Computed values

We ran rVV10 on ZrTi3S8 (space group C2/m) and found that its average volume per atom is 21.1 Å3/atom.
Experimentally, Na2Ba2UO2S4 (P-1) has a volume of 22.92 Å³/atom (100 K, diffraction). When Na2Ba2UO2S4 (space group P-1) is calculated with DFT (r2SCAN), the average volume per atom is 23.4 Å3/atom.
We ran DFT-PBEsol on Li10Zn4O9 (space group No. 137) (biaxially strained by +0.5% in the (001) plane) and found that its average volume per atom is 9.5 Å3/atom.
When WAs (space group No. 63) (biaxially strained by -3% in the (001) plane) is calculated with hybrid DFT (HSE06), the average volume per atom is 15.3 Å3/atom.
We ran r2SCAN+rVV10 on Sn2ZrSe5Te (space group P3m1) and found that its average volume per atom is 27.2 Å3/atom.
When W3Pb (space group Pm-3n) (+1.5% biaxial strain in the (111) plane) is calculated with mBEEF, the average volume per atom is 17.0 Å3/atom.
We ran MACE-MPA-0 (machine-learned potential) on LaTaN2O (space group No. 69) (initial structure: Fmmm) and found that its average volume per atom is 13.3 Å3/atom.
In the lab, V (Im-3m) shows a volume of 13.72 Å³/atom (diffraction). We ran DFT-PBEsol on body-centered cubic vanadium and found that its average volume per atom is 13.0 Å3/atom.
When Hf2Ti7C6 (space group No. 1) is calculated with DFT (r2SCAN), the average volume per atom is 12.8 Å3/atom.
As measured, unstrained Ta3B4 (Immm) has a volume of 10.30 Å³/atom (diffraction). When Ta3B4 (space group No. 71) (biaxially strained by +1.2% in the (001) plane) is calculated with DFT-PBEsol, the average volume per atom is 10.4 Å3/atom.
When Y3GaO6 (space group No. 36) (biaxially strained by +2% in the (001) plane) is calculated with PET-MAD-S 1.6 (machine-learned potential), the average volume per atom is 13.7 Å3/atom.
In experiments on unstrained Mg3BN3 (P63/mmc), the volume is 12.46 Å³/atom (diffraction). When Mg3BN3 (space group P4/mmm) (+1.5% biaxial strain in the (100) plane) is calculated with DFT (LDA), the average volume per atom is 10.6 Å3/atom.
When Sb4O2S2TeSe (space group No. 2) (P-1 ordering, 67% unlike pairs) is calculated with MACE-MPA-0+D3(BJ) (machine-learned potential), the average volume per atom is 23.2 Å3/atom.
When LiScTaCoCu2Al3 (space group No. 6) is calculated with PET-OMat-S (machine-learned potential), the average volume per atom is 15.2 Å3/atom.
We ran rVV10 on TaMnPt6 (space group No. 123) and found that its average volume per atom is 16.0 Å3/atom.
Measurements on C3H6N8 (P-1) at ambient pressure find a volume of 8.57 Å³/atom (150 K, diffraction). When C3H6N8 (space group No. 2) (0.5 GPa) is calculated with rVV10, the average volume per atom is 8.3 Å3/atom.
When Nb2WAl (space group No. 123) is calculated with DFT (r2SCAN), the average volume per atom is 16.9 Å3/atom.
When BeZnSi2P4 (space group No. 5) is calculated with PET-MAD-S 1.6 (machine-learned potential), the average volume per atom is 17.8 Å3/atom.
When GaAl7P2As6 (space group No. 6) (biaxially strained by -1% in the (100) plane) is calculated with DFT (r2SCAN), the average volume per atom is 22.0 Å3/atom.
When TlAlW2O8 (space group P-3m1) is calculated with AM05, the average volume per atom is 17.0 Å3/atom.
We ran rev-vdW-DF2 on Ge4SiC3 (space group Pmm2) and found that its average volume per atom is 17.6 Å3/atom.
When unstrained HfGe2 (Cmcm) is measured, the volume is 18.03 Å³/atom (diffraction). When C49 hafnium digermanide (+1.5% uniaxial strain parallel to [100]) is calculated with DFT-PBEsol, the average volume per atom is 17.6 Å3/atom.
We ran DFT (r2SCAN) on YTaIr2Sb2 (space group No. 31) and found that its average volume per atom is 21.5 Å3/atom.
We ran rVV10 on C4H6N2S2Si (space group No. 59) and found that its average volume per atom is 12.9 Å3/atom.